Calculated properties

| Crystal | Symmetry | Method | Result | experimental value |
|---|---|---|---|---|
| Tl4MnO4 | P-1 | r2SCAN meta-GGA | maximum spin magnetic moment on a single atom 4.320 μ_B | - |
| K1 Mg1 Sb1 | P4/nmm | DFT-LDA | cell volume per atom 29.6 A^3/atom | volume = 31.65 Å³/atom (diffraction) |